Simulation summary

HSE06 run on CoFeLa6C8 in P-1 finished: heat of formation = -0.2 eV/atom
HSE06 run on Lu2Pt2In in P4/mbm finished: heat of formation = -1.2 eV/atom
r²SCAN run on Pb3GeS2Se2 in Cmmm finished: heat of formation = -0.5 eV/atom
WC run on Al2Au2Sr in P4/nmm finished: heat of formation = -0.7 eV/atom
PBEsol run on GaMn3 in Pmm2 (remark: doubtful) finished: heat of formation = 0.0 eV/atom
LDA run on SnPbSeTe in P4/nmm (remark: doubtful: it includes the strain energy of another functional's geometry) finished: heat of formation = -0.4 eV/atom
PET-OMat-S (machine-learned potential) run on HgNa2Br4 in Cmmm finished: heat of formation = -1.2 eV/atom
PBEsol run on MoWO6 in P4/nmm finished: heat of formation = -2.1 eV/atom
r²SCAN run on SnCs2F4I2 in I4/mmm finished: heat of formation = -2.3 eV/atom
PBEsol run on Cd3Sn2S3Se2 in Imm2 finished: heat of formation = -0.4 eV/atom
AM05 run on SbAl4BAs6 in P3m1 (remark: doubtful: it includes the strain energy of another functional's geometry) finished: heat of formation = 0.0 eV/atom
rev-vdW-DF2 run on moncheite (PtTe2) finished: heat of formation = -0.4 eV/atom [experiment: formation enthalpy = -81 kJ/mol, or -0.28 eV/atom (powder, 298.15 K, calorimetry)]